Calculated properties

1. naquite (FeSi), +2% biaxial (111) strain at constant perpendicular cell length: r2SCAN+rVV10 theoretical direct band gap 0.325 eV; vs measured: unstrained FeSi (cubic FeSi (B20), P213): smallest direct gap 0.07 eV (single crystal, 7 K, spectroscopic ellipsometry)
2. WMoO6, sheet, +4.5% biaxial strain in its plane: DFT-PBE theoretical direct band gap 2.839 eV
3. WSnO5 in Pm: DFT-HSE06 theoretical direct band gap 2.368 eV
4. half-Heusler ScAuSn in F-43m, +3% uniaxial strain along [001], other dimensions held: DFT-PBE (remark: doubtful: the gap is so narrow that the bands may be crossed or inverted) theoretical direct band gap 1.096 eV
5. ZnKF3 fluoroperovskite, -2.4% axial strain in the [001] direction: GW (G0W0 from PBE) theoretical direct band gap 8.519 eV
6. AlGa2ScN4 in Pm, +2% axial strain in the [010] direction: DFT-HSE06 theoretical direct band gap 3.820 eV
7. cubic CdS in F-43m, +3% biaxial (111) strain at constant perpendicular cell length: DFT-PBE theoretical direct band gap 0.811 eV; vs measured: unstrained CdS (zincblende, F-43m): band gap 2.4 eV (300 K, direct)
8. Al2PAs in R3m, -1% (0001) biaxial strain: DFT (LDA) theoretical direct band gap 2.121 eV
9. Zr2PbBaO6 in Pmm2, -1.5% (001) biaxial strain: HSE06@PBE theoretical direct band gap 5.066 eV
10. PbZrN2 in P3m1: LDA (VWN) theoretical direct band gap 0.904 eV
11. 2H-MoTe2 in P63/mmc, -0.75% biaxial strain in the (0001) plane: HSE06@PBE theoretical direct band gap 1.522 eV; vs measured: unstrained MoTe2 (P63/mmc): smallest direct gap 1.03 eV (room-temperature photoluminescence)
12. α-LiGaO2 in R-3m: GW (G0W0 from PBE) theoretical direct band gap 6.331 eV; vs measured: LiGaO2 (Pna21): band gap 5.6 eV (powder, optical band gap)